Calculated properties

GGA-PBEsol gives CoIrAl2 [P4/mmm] a ΔHf of -0.79 eV per atom.

GGA-PBE gives TlInZr2O6 [Amm2] (remark: doubtful: it includes the strain energy of another functional's geometry) a ΔHf of -2.32 eV per atom.

r2SCAN+rVV10 gives rhombohedral GeBi₂P₂I₂ [#166] a ΔHf of -0.19 eV per atom.

GGA-PBEsol predicts that WC-type TaC [P-6m2] has a ΔHf of -0.25 eV per atom. In the lab, TaC (Fm-3m) shows a formation enthalpy of -144.7 kJ/mol (298 K).

MACE-MPA-0 (machine-learned potential) gives NaCl-type GaN a ΔHf of -0.03 eV per atom. Measurements on GaN (P63mc) find a formation enthalpy of -160 kJ/mol (298 K, thermochemical tables).

PET-OMAD-S (machine-learned potential) gives cubic Al₂PdAg [#225] a ΔHf of -0.46 eV per atom.

GGA-PBEsol gives monoclinic ordered Sn₀.₇₅Ge₀.₂₅O₂ [#3] a ΔHf of -1.67 eV per atom.

PBE+D3(BJ) predicts that SbTaF8 [P2/m] has a ΔHf of -2.70 eV per atom.

rSCAN gives Na2Mg5Sn3 [I4/mmm] (remark: doubtful: it includes the strain energy of another functional's geometry) a ΔHf of -0.21 eV per atom.

GGA-PBEsol predicts that monoclinic TiLi₄CO₆ [#5] has a ΔHf of -2.23 eV per atom.

GGA-PBEsol gives tetragonal IrNaSi₃ [#107] a ΔHf of -0.28 eV per atom.

PET-OMat-S (machine-learned potential) gives tetragonal MoHfC₂ [#123] a ΔHf of -0.43 eV per atom.

revPBE gives trigonal AlGaAsSb [#156] a ΔHf of -0.24 eV per atom.

GGA-PBE predicts that rock-salt CdS has a ΔHf of -0.52 eV per atom. Measurements on CdS (P63mc) find a formation enthalpy of -144 kJ/mol, or -0.746 eV/atom (298 K).

GGA-PBEsol predicts that tetragonal MnVN [#119] (remark: doubtful: it includes the strain energy of another functional's geometry) has a ΔHf of -0.69 eV per atom.

PBE+U predicts that MgV7O12 [P1] has a ΔHf of -2.45 eV per atom.